Simulation summary

PET-MAD-S 1.6 (machine-learned potential) predicts that Ga3AlPBi3 (space group Cm) has a lowest optical-branch frequency at the BZ center (negative for an imaginary mode) of 37.21 cm⁻¹.
DFT (PBE) gives Fe2RuPd2Ni3 (space group Pmm2) (under biaxial strain of -1.5% in the (010) plane) a net magnetization of 1.2 μ_B/atom.
DFT (PBEsol) gives fluorite-type AuIn2 a density of states N(E) averaged over approximately E_F ± 0.2 eV of 0.347 states/eV per atom, an average v_F of 11.43 10⁵ m/s, an arithmetic mean of the Voigt and Reuss shear moduli of 22.49 GPa, a VRH-averaged elastic modulus E of 61.18 GPa, a C11 of 97.23 GPa and a C12 of 60.49 GPa.
EAM (force field) predicts that CoNi3 (space group I4/mmm) (+2% uniaxial strain along [001]) has a total energy per atom referenced to zero strain of 1.802 meV per atom and a σ_uniaxial (tensile > 0) of 2.631 GPa.
DFT (PBE) predicts that a sheet of GeSSe (+1.2% uniaxial strain in its plane, at right angles to a shortest lattice vector) has a lowest optical-branch frequency at the BZ center (negative for an imaginary mode) of 125.6 cm⁻¹.
MACE-MPA-0+D3(BJ) (machine-learned potential) predicts that CdI2-type tin diselenide (ε_[11-20] = +1%, uniaxial) has a total energy per atom referenced to zero strain of 0.608 meV per atom and a σ_uniaxial (tensile > 0) of 0.750 GPa.
DFT (PBE) gives Ga2AlP2As (space group P3m1) (-2.4% biaxial strain in the (0001) plane) a unit-cell parameter a of 3.852 Å, a lattice parameter c of 19.56 Å, a density of 4.007 g/cm³, a mean NN distance of 2.376 Å, a min. Al–1NN distance of 2.367 Å and a longest Al–neighbour distance in the first coordination sphere of 2.471 Å.
PET-OMAD-S (machine-learned potential) predicts that 4H-germanium (-4.5% equibiaxial strain in (0001), other strain components zero) has a lowest optical-branch frequency at the BZ center (negative for an imaginary mode) of 41.55 cm⁻¹.
EAM (force field) predicts that L10 NiCu (space group P4/mmm) (-1.6% biaxial strain in the (001) plane) has a cell volume per atom of 11 A^3/atom.
DFT (LDA) predicts that SnPbS4 (space group I-4) has an electron effective mass m* of 0.11 m₀.
DFT (r2SCAN) gives TiNbGe4 (space group F222) a formation energy per atom of -0.4 eV atom⁻¹.
MACE-MPA-0 (machine-learned potential) gives orthorhombic LaScO3 (space group Pnma) (+3% uniaxial strain along [100]) (remark: without LO-TO splitting) a maximum zone-center phonon frequency (no LO-TO splitting) of 610 cm⁻¹.
HSE06@PBE gives ordered Ge0.5Si2.5N4 (space group I-4) (ε = +1.5% along [110], all other strain components zero) a calculated band gap E_g of 5.1 eV.
PBE+D3(BJ) gives ordered MoSe1.25Te0.75 (space group Cm) a formation energy per atom of -0.5 eV atom⁻¹.
HSE06@PBE predicts that Cs2BaSnI6 (space group P4/m) has a calculated band gap E_g of 2.1 eV.
DFT (PBEsol) gives ordered Sn0.125Ge0.875 (space group R3m) (under biaxial strain of -1.5% in the (0001) plane) a unit-cell parameter a of 4.030 Å, a lattice parameter c of 40.46 Å, a density of 5.490 g/cm³, a mean NN distance of 2.468 Å, a min. Sn–1NN distance of 2.554 Å and a longest Sn–neighbour distance in the first coordination sphere of 2.638 Å.
vdW-DF-C09 gives Mo2SbTe3 (space group P3m1) a density of states N(E) averaged over approximately E_F ± 0.4 eV of 0.756 states/eV per atom.
rev-vdW-DF2 gives GeZrO3 (space group I4/m) (under an applied pressure of 1 GPa) a relative volume change of -4.101 %.
PBE0@PBE predicts that GaB3N2P2 (space group Imm2) has a calculated band gap E_g of 2.9 eV.
Tersoff (force field) gives B3 zinc oxide (under biaxial strain of -1% in the (111) plane) (remark: without LO-TO splitting) a maximum zone-center phonon frequency (no LO-TO splitting) of 673 cm⁻¹. When unstrained ZnO (P63mc) is measured, the highest zone-centre phonon is 551.7 cm⁻¹ (single crystal, 10 K, inelastic neutron scattering).
DFT (r2SCAN) gives ordered Ba0.5Sr0.5TiO3 (space group P4/mmm) (under biaxial strain of +3% in the (001) plane) an electron effective mass m* of 0.65 m₀.
DFT (LDA) predicts that NbW2MoSe8 (space group Imm2) (at 3 GPa) has a cell volume per atom of 19 A^3/atom.
DFT (r2SCAN) gives CaOsO2Se (space group P4/mmm) (at 3 GPa) a density of states N(E) averaged over approximately E_F ± 0.2 eV of 0.428 states/eV per atom.
DFT (PBEsol) predicts that ordered InGa0.5Al0.5O3 (space group P-6m2) has a compression modulus of 192 GPa.
optB88-vdW gives NbReS2Se2 (space group P-6m2) (under biaxial strain of +3% in the (0001) plane) a cell volume per atom of 22 A^3/atom.
r2SCAN+D3(BJ) gives simple cubic silicon (under biaxial strain of +2% in the (111) plane) a density of states N(E) averaged over approximately E_F ± 0.2 eV of 0.416 states/eV per atom, an average v_F of 13.11 10⁵ m/s, a total energy per atom referenced to zero strain of 5.875 meV per atom and a ⟨σ_∥⟩ (tension positive) of 2.981 GPa.
MACE-MPA-0 (machine-learned potential) predicts that TaZrSi2 (space group R-3m) (under biaxial strain of -2% in the (0001) plane) (remark: without LO-TO splitting) has a maximum zone-center phonon frequency (no LO-TO splitting) of 359 cm⁻¹.
DFT (PBE) predicts that ScV6Sn6 (space group P6/mmm) has a calculated E_g sampled on the k-grid (possibly larger than the full-zone gap, set to 0 when less than 0.1 eV) of 0.00 eV.
DFT (PBE) gives Hf2Zr5N7 (space group R-3m) (-1.5% biaxial strain in the (0001) plane) a unit-cell parameter a of 3.190 Å, a lattice parameter c of 56.22 Å, a density of 9.162 g/cm³, a mean NN distance of 2.266 Å, a min. Zr–1NN distance of 2.278 Å and a longest Zr–neighbour distance in the first coordination sphere of 2.309 Å.
DFT (LDA) gives SiNiGe (space group P63/mmc) a lowest optical-branch frequency at the BZ center (negative for an imaginary mode) of -153.5 cm⁻¹.
DFT (PBE) gives CoPt3AgCd3 (space group P4mm) a net magnetization of 0.2 μ_B/atom.
DFT (PBEsol) predicts that InAlO3 (space group R32) has a lowest optical-branch frequency at the BZ center (negative for an imaginary mode) of 143.4 cm⁻¹.